Simulation summary

Crystal, Symmetry, Case, experimental value, Theory, Remark, Result
TiW6, "C2/m, No. 12", "(110) face, 4.3 Å thick layer", -, DFT (PBEsol), -, mean nearest-neighbour (NN) spacing 2.490 angstrom; slab thickness d between the centres of the outermost atoms 3.140 angstrom; minimum nearest-neighbour distance 2.444 angstrom
MoIrCuAl6, I4mm, -, -, DFT-LDA, -, a 3.985 angstrom; unit cell dimension c 18.67 angstrom; ρ_calc 5.752 g/cm^3; mean nearest-neighbour (NN) spacing 2.495 angstrom; minimum nearest-neighbour distance 2.453 angstrom
C2HfTa, "R-3m, No. 166", "(10-10) face, 5.5 Å thick layer", -, rev-vdW-DF2, doubtful: it includes the strain energy of another functional's geometry, γ_surf 4.10 J m-2
Ba3ZrSn2O9, P-3m1, -, -, MACE-MPA-0 (machine-learned potential), -, volume 14.9 Å³ per atom
B2 BeCo, -, "(110) face, 7.3 Å thick layer", -, DFT (PBE), -, γ_surf 2.71 J m-2
AlH4Li, "Cmm2, No. 35", "neutral missing H atom (site 1 of 2), 48-atom supercell at +0.75% equibiaxial strain parallel to (110), pure elements as reservoirs", -, vdW-DF, doubtful: it includes the strain energy of another functional's geometry, E_form 1.99 eV
Al2GaInP4, "R3m, No. 160", "(11-20) face, 5.9 Å thick layer", -, DFT (PBEsol), -, mean nearest-neighbour (NN) spacing 2.363 angstrom; slab thickness d between the centres of the outermost atoms 4.659 angstrom; minimum nearest-neighbour distance 2.314 angstrom
hexagonal GeO2, -, "(0001) face, 7.6 Å thick layer", -, HSE06@PBE, -, E_vac − E_CBM 5.06 eV
AsB2Co4PW4, "Pm, No. 6", -, -, MACE-MPA-0 (machine-learned potential), -, enthalpy of formation -0.33 eV/atom
AlBBaF2O3, "P-62c, No. 190", "neutral missing Ba atom, 48-atom supercell, elemental reference states", -, PET-OMat-S (machine-learned potential), -, E_form 10.56 eV
ilmenite CdTiO3, R-3, "(10-11) surface, 8.7 Å film", "CdTiO3 (R-3): band gap = 4.03 eV (film, 174.85 nm, UV-Vis transmission)", r2SCAN meta-GGA, -, calculated band-gap energy 3.05 eV
hexagonal close-packed Ir, -, "neutral B interstitial, 36-atom supercell, elemental reference states", -, PET-OMat-S (machine-learned potential), -, E_form 1.23 eV